Computed values

At the DFT (PBEsol) level, Hg2GeSe4 (I-4) shows a computed widest gap near the Fermi level of 0.324 eV and a computed gap between filled and empty levels of 0.324 eV. In the lab, it shows a band gap of 1.17 eV (powder, UV-vis diffuse reflectance).
At the PBEsol+DMFT level, Rh2CoAl4 (P4/mmm) shows a largest lasting moment of a d shell in the paramagnet of 0.264 μB and a largest instantaneous moment of a d shell of 1.381 μB.
At the HSE12s level, Ir₄Y₂Ge₃Si (P4̄m2) shows a density of states within about 0.4 eV of the Fermi level of 0.391 states/eV per atom.
According to HSE12s, RuZr₆TeSe (P6̄) has a computed band gap of 0.00 eV.
At the r2SCAN meta-GGA level, a Sn substitutional on Rh in L12 Rh₃V (1 out of 24) shows a substitution energy of 0.20 eV.
According to HSE06 hybrid DFT, a (001)-oriented surface of Sc₃GeS₂ (Immm) (16.7 Å slab) has a computed band gap of 0.00 eV.
At the MACE-MPA-0 (machine-learned potential) level, TiNbVIr (F-43m) shows a bulk modulus of 242 GPa.
At the DFT (PBEsol) level, a (101̄0)-oriented surface of Al₃NiSc₃Si₂ (P6̄2m) (5.7 Å slab) shows a density of states within about 0.2 eV of the Fermi level of 0.443 states/eV per atom.
At the MACE-MPA-0 (machine-learned potential) level, the (10-10) surface of ScAl5N6 (P31m) (14.3 Å film) shows a surface energy of 2.07 J/m².
At the r2SCAN+SOC level, Pb₂Ba (Pnma) shows a formation energy of -0.66 eV per atom.
According to DFT (PBEsol), the (100) surface of CeNi2P2 (I4/mmm) (7.8 Å film) has a work function of 3.72 eV.
At the DFT (PBEsol) level, a (101̄0)-oriented surface of Al₅V (P6₃22) (8.4 Å slab) shows a work function of 4.02 eV.
At the DFT (PBEsol) level, a (100)-oriented surface of NbCoGe₂ (P4/nmm) (5.5 Å slab) shows a density of states within about 0.2 eV of the Fermi level of 0.770 states/eV per atom.
According to r2SCAN+D3(BJ)-ATM, Ga substituting for Sn in ZrSnSe4 (I-4) (1 in 5) has a substitution energy of 0.54 eV.
At the HSE06 hybrid DFT level, a (100)-oriented surface of Ga₂In₃PSb₄ (Imm2) (8.8 Å slab) shows a computed smallest direct gap of 1.068 eV.
At the SG4 level, a neutral Ta vacancy defect (site 3 of 4) in RuTa₁₅ (Pm3̄m) (32-atom simulation cell, Ru-rich chemical potentials) (remark: doubtful: it includes the strain energy of another functional's geometry) shows a formation energy of 3.51 eV.
According to DFT (PBEsol), a neutral In vacancy (site 3 of 6) in In6GaP5As2 (Cm) (42-atom cell, from the pure elements) (remark: doubtful) has a formation energy of 2.76 eV.
According to r2SCAN meta-GGA, GaB₂P₂Sb (P3m1) has a hole mass (harmonic mean over directions) of 0.230 m_e.
At the r2SCAN meta-GGA level, a Mo substitutional on Nb in Ru₃Nb₂Ca (P4/mmm) (1 out of 8) shows a lattice constant a of 3.175 Å, a lattice constant c of 10.23 Å, a mean distance from the doped site to its 8 nearest neighbours of 2.684 Å and a change in volume per atom of -0.213 %.
According to DFT-LDA, an Al substitutional on Sn in SnOsNbLi (F4̄3m) (x_Al = 12.5%) has a computed gap between filled and empty levels of 0.000 eV.
According to HSE06+D3, Bi₆Se₄S₂Te₃ (Cm) has a volume of 30.1 Å³ per atom.
At the HISS level, a neutral Na vacancy (site 2 of 2) in Na2ScCrSe4 (P2/m) (32-atom cell) (remark: doubtful: the moment doesn't fit the electron count, so bands are partly filled on this k-mesh) shows a computed widest gap near the Fermi level of 1.529 eV, a computed gap between filled and empty levels of 0.000 eV, a net spin moment of the cell of 12 μB and a largest spin moment on one atom of 3.217 μB.
According to HSE06 hybrid DFT, a (010)-oriented surface of Zn₆MnMg (Amm2) (4.1 Å slab) has a density of states within about 0.2 eV of the Fermi level of 0.352 states/eV per atom and a largest spin moment on one atom of 4.210 μB.
At the r2SCAN meta-GGA level, a vanadium substitutional on Cr in Pd₆CrMg (Pmmm) (1 out of 4) shows a lattice constant a of 3.909 Å, a lattice constant b of 3.909 Å, a lattice constant c of 7.810 Å, a mean distance from the doped site to its 12 nearest neighbours of 2.727 Å and a change in volume per atom of -0.261 %.